Computed values

1. HfZr3S2Se6 (space group Pm, No. 6), uniaxial strain ε = -1.5% along [010]: PBE+D3(BJ) volume 23 Å³/atom
2. Mg3CdZn2S6 (space group Pm): SevenNet-0 (machine-learned potential) (remark: without LO-TO splitting) highest zone-center phonon frequency 338 cm-1
3. PbAl2HfO6 (space group I-42m, No. 121), at 10 GPa: DFT-PBEsol change in volume -4.478 %
4. BVSi2 (space group R3m), at 2 GPa: DFT-PBEsol density of states within about 0.2 eV of the Fermi level 0.446 states/eV per atom, mean Fermi velocity 4.686 10⁵ m/s
5. In2SbBr (space group P-6m2, No. 187): revTPSS density of states within about 0.2 eV of the Fermi level 0.431 states/eV per atom
6. L10 NiFe (space group P4/mmm, No. 123): EAM (force field) volume 11 Å³/atom; vs measured: volume = 11.49 Å³/atom (diffraction)
7. cubic perovskite STO, at 3 GPa: MACE-MPA-0 (machine-learned potential) bulk modulus 186 GPa; vs measured: SrTiO3 (perovskite, cubic, Pm-3m) at ambient pressure: bulk modulus = 174.1 GPa (298 K, adiabatic, from single-crystal elastic constants, ultrasonic pulse)
8. high quartz (silica), (0001) in-plane biaxial strain of -0.8%: DFT-PBEsol strain normal to the (0001) plane 0.956 %